Task: estimate the r²SCAN+rVV10 result for O3-type sodium thiochromite (R$\bar{3}$m, no. 166) (remark: the magnetic order is undecided).
Answer: highest magnetic moment on any atom 2.81 Bohr magnetons, saturation magnetization 0.50 T and lowest energy among non-FM spin configurations, referenced to FM 0.0 meV per magnetic atom
Measurements on it find an ordered moment of 3 μB (O3-type layered, rhombohedral, for Cr, quoted experimental value).

Task: estimate the r²SCAN+U result for NaNiFeF$_7$ (Imma, no. 74).
Answer: highest magnetic moment on any atom 3.63 Bohr magnetons, saturation magnetization 0.51 T, spin polarization ratio at the Fermi energy (absolute value) 100 % and lowest energy among non-FM spin configurations, referenced to FM 10 meV per magnetic atom

Q: What does DFT (PBE) give for Tl$_3$FeCl$_5$ (I4/mcm, no. 140)?
A: The highest magnetic moment on any atom is 3.26 Bohr magnetons, the saturation magnetization is 0.00 T and the lowest energy among non-FM spin configurations, referenced to FM is -3 meV per magnetic atom.

Q: What does r²SCAN+U give for Ni$_5$O$_6$ (C2/m, no. 12)?
A: The highest magnetic moment on any atom is 1.66 Bohr magnetons.

Task: estimate the r²SCAN+U+rVV10 result for vanadium trifluoride (Fd$\bar{3}$m, no. 227).
Answer: highest magnetic moment on any atom 1.54 Bohr magnetons, saturation magnetization 0.34 T and lowest energy among non-FM spin configurations, referenced to FM 8 meV per magnetic atom

Task: estimate the r²SCAN+U+rVV10 result for MnPd2Cl6 (P-31m).
Answer: highest magnetic moment on any atom 4.49 Bohr magnetons, saturation magnetization 0.00 T and lowest energy among non-FM spin configurations, referenced to FM -8 meV per magnetic atom

Q: What does r²SCAN+rVV10 give for Na$_2$CoS$_2$ (P4$_2$/nmc, no. 137)?
A: The highest magnetic moment on any atom is 2.37 Bohr magnetons, the saturation magnetization is 0.00 T and the lowest energy among non-FM spin configurations, referenced to FM is -64.9 meV per magnetic atom.

Task: estimate the DFT (PBE) result for Gd$_3$O$_4$ (C2/m, no. 12).
Answer: highest magnetic moment on any atom 6.78 Bohr magnetons, saturation magnetization 0.00 T and lowest energy among non-FM spin configurations, referenced to FM -8 meV per magnetic atom

Q: What does r²SCAN+rVV10 give for KMo$_2$Br$_7$ (Fmm2, no. 42)?
A: The highest magnetic moment on any atom is 1.77 Bohr magnetons and the saturation magnetization is 0.00 T.

Task: estimate the r2SCAN meta-GGA result for Sr(O2)2 (I4/mcm).
Answer: highest magnetic moment on any atom 0.29 Bohr magnetons, saturation magnetization 0.00 T and lowest energy among non-FM spin configurations, referenced to FM -11 meV per magnetic atom

Task: estimate the r2SCAN meta-GGA result for SrCaN$_2$ (C2/m, no. 12).
Answer: highest magnetic moment on any atom 0.27 Bohr magnetons, saturation magnetization 0.00 T and lowest energy among non-FM spin configurations, referenced to FM -61 meV per magnetic atom

Task: estimate the r2SCAN meta-GGA result for RbLaFe$_4$As$_4$ (P4/mmm, no. 123).
Answer: highest magnetic moment on any atom 2.83 Bohr magnetons, saturation magnetization 0.00 T, spin polarization ratio at the Fermi energy (absolute value) 0.0 % and lowest energy among non-FM spin configurations, referenced to FM -175 meV per magnetic atom

Task: estimate the DFT (PBE) result for Gd$_7$O$_3$N$_5$ (Cm, no. 8).
Answer: highest magnetic moment on any atom 6.83 Bohr magnetons, saturation magnetization 0.34 T and lowest energy among non-FM spin configurations, referenced to FM -4 meV per magnetic atom

Task: estimate the r2SCAN meta-GGA result for Cu$_2$NiFeO$_4$ (P2/m, no. 10) (remark: the magnetic order is undecided).
Answer: highest magnetic moment on any atom 3.76 Bohr magnetons, saturation magnetization 0.00 T, spin polarization ratio at the Fermi energy (absolute value) 0.0 % and lowest energy among non-FM spin configurations, referenced to FM -1 meV per magnetic atom

Task: estimate the r²SCAN+U result for CeYSc$_2$O$_6$ (Pmn2$_1$, no. 31) (remark: the magnetic order is undecided).
Answer: highest magnetic moment on any atom 0.92 Bohr magnetons, saturation magnetization 0.00 T and lowest energy among non-FM spin configurations, referenced to FM 0.0 meV per magnetic atom

Q: What does r²SCAN+U give for MnNb$_3$O$_6$ (C2/m, no. 12)?
A: The highest magnetic moment on any atom is 4.32 Bohr magnetons, the saturation magnetization is 0.00 T and the lowest energy among non-FM spin configurations, referenced to FM is -20 meV per magnetic atom.

Q: What does DFT (PBE) give for K2Y3Mn2Te8 (P-3m1)?
A: The highest magnetic moment on any atom is 4.01 Bohr magnetons, the saturation magnetization is 0.19 T, the spin polarization ratio at the Fermi energy (absolute value) is 100 % and the lowest energy among non-FM spin configurations, referenced to FM is 19 meV per magnetic atom.

Task: estimate the DFT (PBE) result for FeTlAs (P4/mmm, no. 123).
Answer: highest magnetic moment on any atom 1.78 Bohr magnetons, saturation magnetization 0.00 T, spin polarization ratio at the Fermi energy (absolute value) 0.0 % and lowest energy among non-FM spin configurations, referenced to FM -51 meV per magnetic atom

Q: What does r2SCAN meta-GGA give for Sr$_2$GaMoO$_6$ (R$\bar{3}$, no. 148)?
A: The highest magnetic moment on any atom is 0.54 Bohr magnetons, the saturation magnetization is 0.10 T, the spin polarization ratio at the Fermi energy (absolute value) is 100 % and the lowest energy among non-FM spin configurations, referenced to FM is 15 meV per magnetic atom.

Q: What does r²SCAN+U+rVV10 give for nickel(II) orthosilicate (Cmmm, no. 65)?
A: The highest magnetic moment on any atom is 1.66 Bohr magnetons, the saturation magnetization is 0.00 T and the lowest energy among non-FM spin configurations, referenced to FM is -92 meV per magnetic atom.
As measured, Ni2SiO4 (Pnma) has an ordered moment of 2.03 μB (for Ni, 2 K, neutron powder diffraction).

Task: estimate the r2SCAN meta-GGA result for Mn$_2$TiTaO$_6$ (R3, no. 146).
Answer: highest magnetic moment on any atom 4.08 Bohr magnetons, saturation magnetization 0.00 T and lowest energy among non-FM spin configurations, referenced to FM -14 meV per magnetic atom

Q: What does r²SCAN+U give for Na$_2$MnFeO$_4$ (P2/m, no. 10)?
A: The highest magnetic moment on any atom is 3.97 Bohr magnetons, the saturation magnetization is 0.00 T and the lowest energy among non-FM spin configurations, referenced to FM is -14 meV per magnetic atom.

Q: What does r²SCAN+U give for Cs$_3$Co$_2$O$_5$ (Cm, no. 8)?
A: The highest magnetic moment on any atom is 2.86 Bohr magnetons, the saturation magnetization is 0.00 T and the lowest energy among non-FM spin configurations, referenced to FM is -115 meV per magnetic atom.

Task: estimate the r²SCAN+U result for NiAc2O4 (I4/mmm).
Answer: highest magnetic moment on any atom 1.61 Bohr magnetons, saturation magnetization 0.00 T and lowest energy among non-FM spin configurations, referenced to FM -124 meV per magnetic atom

Q: What does DFT (PBE) give for MnCo (Pm$\bar{3}$m, no. 221)?
A: The highest magnetic moment on any atom is 2.77 Bohr magnetons, the saturation magnetization is 2.02 T, the spin polarization ratio at the Fermi energy (absolute value) is 83 % and the lowest energy among non-FM spin configurations, referenced to FM is 127.9 meV per magnetic atom.

Task: estimate the r2SCAN meta-GGA result for GdPdAs (Pnma, no. 62) (remark: the magnetic order is undecided).
Answer: highest magnetic moment on any atom 7.04 Bohr magnetons, saturation magnetization 1.39 T, spin polarization ratio at the Fermi energy (absolute value) 48 % and lowest energy among non-FM spin configurations, referenced to FM 0.0 meV per magnetic atom

Q: What does r2SCAN meta-GGA give for La$_2$GaGe$_2$ (Cmcm, no. 63)?
A: The highest magnetic moment on any atom is 0.18 Bohr magnetons, the saturation magnetization is 0.05 T, the spin polarization ratio at the Fermi energy (absolute value) is 10 % and the lowest energy among non-FM spin configurations, referenced to FM is 5 meV per magnetic atom.

Task: estimate the r2SCAN meta-GGA result for MnFeN$_2$ (P$\bar{4}$m2, no. 115).
Answer: highest magnetic moment on any atom 3.21 Bohr magnetons, saturation magnetization 0.27 T and spin polarization ratio at the Fermi energy (absolute value) 86 %

Q: What does r²SCAN+U give for Cs$_2$MnO$_3$ (Cmcm, no. 63)?
A: The highest magnetic moment on any atom is 2.63 Bohr magnetons, the saturation magnetization is 0.00 T and the lowest energy among non-FM spin configurations, referenced to FM is -69.9 meV per magnetic atom.

Task: estimate the r2SCAN meta-GGA result for C15 HfFe2 (Fd-3m).
Answer: highest magnetic moment on any atom 2.46 Bohr magnetons, saturation magnetization 0.99 T, spin polarization ratio at the Fermi energy (absolute value) 5 % and lowest energy among non-FM spin configurations, referenced to FM 116 meV per magnetic atom
In experiments on it, the net moment is 1.12 μB/atom (at 4.2 K).

Task: estimate the r2SCAN meta-GGA result for UIrSn (P-62m).
Answer: highest magnetic moment on any atom 2.26 Bohr magnetons, saturation magnetization 0.00 T, spin polarization ratio at the Fermi energy (absolute value) 0.0 % and lowest energy among non-FM spin configurations, referenced to FM -8 meV per magnetic atom

Task: estimate the r2SCAN meta-GGA result for Li$_2$N$_3$ (Pm$\bar{3}$, no. 200).
Answer: highest magnetic moment on any atom 0.15 Bohr magnetons, saturation magnetization 0.25 T, spin polarization ratio at the Fermi energy (absolute value) 77 % and lowest energy among non-FM spin configurations, referenced to FM 53 meV per magnetic atom